Simulation summary

SevenNet-l3i5 (machine-learned potential) predicts that trigonal RuCo2Si6 (space group P-3m1, no. 164) (pressurized to 5 GPa) has a cell volume per atom of 13 Å³ per atom. GGA-PBEsol predicts that hexagonal ErSi2 (space group P6/mmm, no. 191) (remark: doubtful) has a DOS within ~0.2 eV of EF of 3.387 states/eV per atom, an average electron speed at the Fermi level of 0.585 10⁵ m/s and a spin polarisation near the Fermi level of -90.65 %. r²SCAN gives orthorhombic KMnAlF6 (space group Imma, no. 74) a total magnetic moment per atom of 0.0 μ_B/atom. GGA-PBEsol predicts that rhombohedral NdLa (space group R-3m, no. 166) has a total magnetic moment per atom of 2.0 μ_B/atom. PET-OMat-S (machine-learned potential) gives tetragonal NaCuCdTe2 (space group P-4m2, no. 115) (remark: without LO-TO splitting) an ω_max(Γ) of 224 cm⁻¹. SevenNet-0 (machine-learned potential) gives tetragonal CaZrO3 (space group P4mm, no. 99) (remark: doubtful: the cell is unstable against strain in DFT) a C11 of 200.9 GPa, a C12 of 48.05 GPa, a C13 of 75.92 GPa, a C33 of 62.07 GPa and a C44 of -22.85 GPa. MACE-MPA-0 (machine-learned potential) predicts that rhombohedral WCu (space group R-3m, no. 166) has a cell volume per atom of 14 Å³ per atom. GGA-PBEsol predicts that monoclinic La2Ag2ZnSn (space group Pc, no. 7) (lattice fixed to that of La2Pd2ZnSn) has a mean nearest-neighbour (NN) spacing of 2.763 Å and an average nearest-neighbor distance at the 3-coordinate Ag site of 2.691 Å. GGA-PBEsol gives monoclinic YSc4In3N8 (space group Pm, no. 6) (under biaxial strain of -2% in the (001) plane) a longest In bond length in the first coordination shell of 2.359 Å and a relative change in the (001) interplanar spacing of 1.091 %. GGA-PBEsol gives FeSi-type RuSi a polycrystalline shear modulus in the Voigt-Reuss-Hill approximation of 110.6 GPa, an E_Hill of 285.9 GPa, a C11 of 329.2 GPa, a C12 of 180.1 GPa and a C44 of 144.1 GPa. GGA-PBE predicts that monoclinic MgZnBi4O12 (space group Pm, no. 6) (+1.6% biaxial strain parallel to (001), zero out-of-plane strain) (remark: doubtful: the gap is so narrow that the bands may be crossed or inverted) has a computed min. direct gap of 0.110 eV. rSCAN predicts that orthorhombic CuTlSSe (space group Pmm2, no. 25) (remark: doubtful: it includes the strain energy of another functional's geometry) has a ΔEf of -0.3 eV/atom. PET-OMat-S (machine-learned potential) gives trigonal MoCoNi (space group P3m1, no. 156) a cell volume per atom of 13 Å³ per atom. GGA-PBE predicts that Hf3NbO8 (space group P-4m2) (-2% biaxial strain in the (001) plane) (remark: doubtful: the average over energy may be far from the value at the Fermi level itself, and can even change the other way) has a DOS within ~0.4 eV of EF of 0.270 states/eV per atom. GGA-PBE predicts that tetragonal PbTiO3 (space group P4mm, no. 99) (remark: doubtful) has an electron effective mass of 1.05 m0. r²SCAN predicts that Sn2PbSi5 (space group P-42m) has a mass density of 4.720 g cm⁻³, a mean nearest-neighbour (NN) spacing of 2.485 Å, a unit-cell parameter a of 5.913 Å, a unit cell dimension c of 5.887 Å and an average nearest-neighbor distance at the 4-coordinate Pb site of 2.639 Å. PBE+D3(BJ) predicts that delafossite LaCuO2 (remark: without LO-TO splitting) has an ω_max(Γ) of 636 cm⁻¹. Experiment gives it a highest zone-centre phonon of 652 cm⁻¹ (3-layer polytype, powder, Raman). GGA-PBE predicts that monoclinic GeSi3O8 (space group C2/m, no. 12) (+2% axial strain in the [001] direction) has a hole eff. mass (directional harmonic avg.) of 1.323 m0. GGA-PBEsol predicts that cubic La3InC (space group Pm-3m, no. 221) has a DOS within ~0.2 eV of EF of 0.725 states/eV per atom, a polycrystalline shear modulus in the Voigt-Reuss-Hill approximation of 39.25 GPa, an E_Hill of 97.61 GPa, a C11 of 117.1 GPa, a C12 of 36.51 GPa and a C44 of 38.56 GPa. GGA-PBE gives sinoite (Si2N2O) (pressurized to 5 GPa) a cell volume per atom of 12 Å³ per atom. When Si2N2O (Cmc21) at ambient pressure is measured, the volume is 11.82 Å³/atom (diffraction). LDA predicts that trigonal NaAgCl2 (space group P-3m1, no. 164) has an electron effective mass of 0.37 m0. r²SCAN gives tetragonal Zr2PtNiGe2 (space group P-4m2, no. 115) a ΔEf of -1.0 eV/atom. GGA-PBEsol predicts that rhombohedral Al2PSb (space group R3m, no. 160) (under biaxial strain of +1.6% in the (0001) plane) has an E_strain of 5.327 meV atom⁻¹ and an average in-plane normal stress (+ tensile, − compressive) of 2.127 GPa. GGA-PBEsol gives hexagonal InAlGe (space group P63/mmc, no. 194) a unit-cell parameter a of 4.346 Å, a unit cell dimension c of 8.085 Å, a mass density of 5.384 g cm⁻³, a mean nearest-neighbour (NN) spacing of 2.747 Å, a shortest Ge–neighbor distance in the first coordination shell of 2.509 Å and a longest Ge bond length in the first coordination shell of 2.509 Å.